First-principles data

orthorhombic terbium gallium selenide Tb2GaSe (No. 63)
functional: hybrid DFT (HSE06)
remark: 4f levels left out
calculated E_g: 0.00 eV

monoclinic In2TeSe2 (No. 9)
functional: the study of doping limits (r2SCAN+rVV10, against HSE06's band edges)
E_C − E_F at the n-type doping limit: -0.45 eV

spinel Ni2GeO4
functional: r2SCAN+U
energy to create one oxygen vacancy on a crystal facet: 2.48 eV

trigonal ordered Ge0.5Si0.5O2 (No. 152)
functional: r2SCANh
net magnetization: 0.00 μB/atom

Cs2Sr2(CO3)3 (I213)
functional: r2SCAN+rVV10
modulus of elasticity in shear: 21 GPa
modulus of elasticity: 54 GPa

hexagonal V5Ge3C (No. 193)
functional: DFT (r2SCAN)
density: 7.04 g cm⁻³
energy relative to the most stable decomposition products: 21 meV per atom
E_coh per atom: 5.20 eV per atom
electronic DOS g(E_F): 0.60 per eV per atom

cubic ScZr3Co2 intermetallic (No. 227)
functional: DFT (r2SCAN)
modulus of elasticity in shear: 29 GPa
modulus of elasticity: 79 GPa

orthorhombic calcium iridium oxide CaIrO3 (No. 63), (0 2 3) facet
functional: DFT (r2SCAN)
surface energy per unit area: 1.53 J/m2

orthorhombic niobium gallium silicide Nb3GaSi (No. 26)
functional: DFT (r2SCAN)
B_0: 190 GPa

trigonal rubidium platinum carbide Rb2PtC2 (No. 164)
functional: r2SCAN+rVV10
mean atomic volume: 25.6 A^3/atom
expt.: volume 26.08 Å³/atom (diffraction)

orthorhombic tantalum boride Ta5B6 (No. 65), (1 0 1) facet
functional: DFT (r2SCAN)
surface energy per unit area: 3.09 J/m2

2H-TaS2
functional: r2SCAN+D4
modulus of elasticity in shear: 30 GPa
modulus of elasticity: 75 GPa

monoclinic titanium vanadium oxide Ti2VO4 (No. 12)
functional: r2SCAN+U
formation energy from the elements: -2.73 eV per atom

rhombohedral bismuth tin telluride Bi2Sn3Te6 (No. 166), scheme: MBD-FI, parts: layers
functional: HSE06+TS (on r2SCAN+rVV10's structures)
exfoliation energy from HSE06 with the Tkatchenko–Scheffler correction: 15.5 meV/Å^2

fresnoite-type Rb2V3O8
functional: r2SCAN+U+rVV10
modulus of elasticity in shear: 23 GPa
modulus of elasticity: 59 GPa

tetragonal strontium lanthanum selenide SrLa5Se8 (No. 82)
functional: r2SCAN+rVV10
formation energy from the elements: -2.35 eV per atom

monoclinic Mn16SbO31 (No. 8)
functional: r2SCAN+U
density: 5.21 g cm⁻³
energy relative to the most stable decomposition products: 124 meV per atom
electronic DOS g(E_F): 0.12 per eV per atom

GaOF (Pnma)
functional: DFT (r2SCAN)
modulus of elasticity in shear: 39 GPa
modulus of elasticity: 106 GPa

orthorhombic mercury beryllium sulfide HgBe2S3 (No. 43), (0 1 0) facet
functional: band alignment in G0W0 (on r2SCAN's bands)
E_vac − E_VBM at the G0W0 level: 7.22 eV
electron affinity χ of the lowest-energy surface from G_0W_0: 3.61 eV

monoclinic europium gadolinium beryllium oxide EuGd2BeO5 (No. 14)
functional: DFT (r2SCAN)
remark: the magnetic order is undecided
maximum local moment m_max: 6.86 μ_B
net magnetization: 0.75 T
E(lowest non-FM order) − E(FM): -4 meV per magnetic atom

Nb3GeC (Cmcm), (130) surface
functional: RPBE
hydrogen adsorption energy calculated with the RPBE functional: -0.91 eV

Na4US5 (I4/m)
functional: DFT (r2SCAN)
{001} Wulff area fraction: 29 %

rhombohedral Mn5Co2 intermetallic (No. 166), (0001) facet
functional: DFT (r2SCAN)
r²SCAN adsorption energy of O: -1.34 eV

cubic ordered Mg0.125Zn0.875Se (No. 216), substitutional Ti on the Mg site (TiMg)
functional: the study of a defect in HSE06 (with r2SCAN's lattice and size correction)
E_C − E_D (HSE06): 1.00 eV
ionisation energy of the defect's deepest level with respect to the nearer band edge (HSE06): 1.00 eV

orthorhombic sodium barium mercury antimonide Na2BaHgSb2 (No. 26)
functional: r2SCAN+rVV10
mean atomic volume: 30.8 A^3/atom

wurtzite BP (No. 186), substitutional C on the B site (CB)
functional: a hydrogen-like model (on r2SCAN's band mass)
remark: a hydrogen-like estimate
E_C − E_D (HSE06): 0.06 eV
ionisation energy of the defect's deepest level with respect to the nearer band edge (HSE06): 0.06 eV

orthorhombic FeCo2Al8 intermetallic (No. 71)
functional: DFT (r2SCAN)
maximum local moment m_max: 1.73 μ_B
net magnetization: 0.00 T
abs(P(E_F)): 0.00 %
E(lowest non-FM order) − E(FM): -69 meV per magnetic atom

triclinic Zn4Cr3V(P2O7)4 (No. 1)
functional: r2SCAN+U
B_0: 114 GPa

cubic lithium titanium cobalt germanide LiTiCoGe (No. 216)
functional: DFT (r2SCAN)
net magnetization: 0.00 μB/atom

β-Sr2SiO4 (P21/c)
functional: r2SCAN+rVV10
mean atomic volume: 13.8 A^3/atom

triclinic Sc17Ir6AsO36 (No. 1)
functional: r2SCANh
calculated SOC-corrected band gap: 3.11 eV
density: 6.08 g cm⁻³
energy relative to the most stable decomposition products: 85 meV per atom

monoclinic manganese ruthenium arsenide MnRuAs4 (No. 10)
functional: DFT (r2SCAN)
calculated E_g: 0.00 eV